Computed values

At the PBEsol+DMFT at 600 K with U = 4.4 eV and a fixed double counting, paramagnetic level, LaTi2Ir2 (space group I4/mmm, no. 139) (u: 4.4, double counting: fixed, bands: pbesol, kelvin: 600) shows a PM-state E_gap (DMFT) of 0.0 eV, an effective mass enhancement from dynamical mean-field theory of 1.12, a DMFT Sommerfeld coefficient C_el/T per formula unit of 13.6 mJ/(mol K²), a DMFT long-time local moment along one axis in the paramagnetic state, maximum over sites of 0.14 μ_B and a maximum root-mean-square z component of the instantaneous local moment in DMFT of 1.584 μ_B.

At the r2SCAN+DMFT at 600 K with no U on the anions, paramagnetic level, Li2NiO2 (space group P-3m1) (double counting: following, bands: r2scan, kelvin: 600) shows a PM-state E_gap (DMFT) of 4.36 eV, a DMFT long-time local moment along one axis in the paramagnetic state, maximum over sites of 1.84 μ_B and a maximum root-mean-square z component of the instantaneous local moment in DMFT of 1.88 μ_B.

According to r2SCAN+DMFT at 600 K with a fixed double counting, paramagnetic, La12Co6Ag (space group Im-3) has a PM-state E_gap (DMFT) of 0.0 eV, an effective mass enhancement from dynamical mean-field theory of 1.11, a DMFT Sommerfeld coefficient C_el/T per formula unit of 53.8 mJ/(mol K²), a maximum root-mean-square z component of the instantaneous local moment in DMFT of 1.41 μ_B and a DMFT long-time local moment along one axis in the paramagnetic state, maximum over sites of 0.13 μ_B.

When Co2MnSi (full-Heusler, Fm-3m) is measured, the band gap is 0 eV (metallic, no gap). According to r2SCAN+DMFT at 600 K with a fixed double counting, paramagnetic, Co2MnSi (space group Imm2, no. 44) (double counting: fixed, bands: r2scan, kelvin: 600) has a PM-state E_gap (DMFT) of 0.0 eV, a long-time μ_loc (DMFT) of 2.62 μ_B and a maximum root-mean-square z component of the instantaneous local moment in DMFT of 3.02 μ_B.

At the r2SCAN+DMFT at 600 K with U = 6 eV, J = 0.5 eV and a fixed double counting, paramagnetic level, Mn2B3 (space group Cmcm, no. 63) (u: 6.0, j: 0.5, double counting: fixed, bands: r2scan, kelvin: 600) shows a PM-state E_gap (DMFT) of 0.0 eV, a DMFT long-time local moment along one axis in the paramagnetic state, maximum over sites of 0.87 μ_B and a maximum root-mean-square z component of the instantaneous local moment in DMFT of 1.94 μ_B.

In experiments on Mn3Ga (tetragonal DO22, I4/mmm), the band gap is 0 eV (a metal, no gap). According to PBEsol+DMFT at 600 K with a fixed double counting, paramagnetic, Mn3Ga (space group Fm-3m, no. 225) (double counting: fixed, bands: pbesol, kelvin: 600) has a PM-state E_gap (DMFT) of 0.0 eV, a DMFT long-time local moment along one axis in the paramagnetic state, maximum over sites of 3.50 μ_B and a maximum root-mean-square z component of the instantaneous local moment in DMFT of 3.68 μ_B.

At the r2SCAN+DMFT at 600 K with a fixed double counting, paramagnetic level, TaMnIr2 (space group P4/mmm) shows a PM-state E_gap (DMFT) of 0.0 eV, a maximum root-mean-square z component of the instantaneous local moment in DMFT of 2.90 μ_B and a long-time μ_loc (DMFT) of 2.42 μ_B.

According to r2SCAN+DMFT at 600 K with a fixed double counting, paramagnetic, Ti2Si (space group I4/mcm, no. 140) has a PM-state E_gap (DMFT) of 0.0 eV, an effective mass enhancement from dynamical mean-field theory of 1.16, a DMFT Sommerfeld coefficient C_el/T per formula unit of 3.4 mJ/(mol K²), a maximum root-mean-square z component of the instantaneous local moment in DMFT of 1.62 μ_B and a DMFT long-time local moment along one axis in the paramagnetic state, maximum over sites of 0.06 μ_B.

Experimentally, V2GeN (P63/mmc) has a band gap of 0 eV (metallic, no gap). According to r2SCAN+DMFT at 600 K with a fixed double counting, paramagnetic, V2GeN (space group P6_3/mmc, no. 194) has a PM-state E_gap (DMFT) of 0.0 eV, an effective mass enhancement from dynamical mean-field theory of 1.30, a DMFT Sommerfeld coefficient C_el/T per formula unit of 12.0 mJ/(mol K²), a maximum root-mean-square z component of the instantaneous local moment in DMFT of 1.82 μ_B and a DMFT long-time local moment along one axis in the paramagnetic state, maximum over sites of 0.30 μ_B.

According to r2SCAN+DMFT at 600 K with a fixed double counting, paramagnetic, InTi4N3 (space group P6_3/mmc, no. 194) has a PM-state E_gap (DMFT) of 0.0 eV, an effective mass enhancement from dynamical mean-field theory of 1.18, a DMFT Sommerfeld coefficient C_el/T per formula unit of 4.7 mJ/(mol K²), a maximum root-mean-square z component of the instantaneous local moment in DMFT of 1.53 μ_B and a DMFT long-time local moment along one axis in the paramagnetic state, maximum over sites of 0.07 μ_B.

At the PBEsol+DMFT at 600 K with a fixed double counting, paramagnetic level, Fe4AlGe (space group C2/m, no. 12) shows a PM-state E_gap (DMFT) of 0.0 eV, a maximum root-mean-square z component of the instantaneous local moment in DMFT of 2.30 μ_B and a DMFT long-time local moment along one axis in the paramagnetic state, maximum over sites of 1.80 μ_B.

At the PBEsol+DMFT at 600 K with a fixed double counting, paramagnetic level, tau-boride Mo2Co21B6 shows a PM-state E_gap (DMFT) of 0.0 eV, an effective mass enhancement from dynamical mean-field theory of 1.85, a DMFT Sommerfeld coefficient C_el/T per formula unit of 246.1 mJ/(mol K²), a maximum root-mean-square z component of the instantaneous local moment in DMFT of 1.78 μ_B and a DMFT long-time local moment along one axis in the paramagnetic state, maximum over sites of 0.74 μ_B.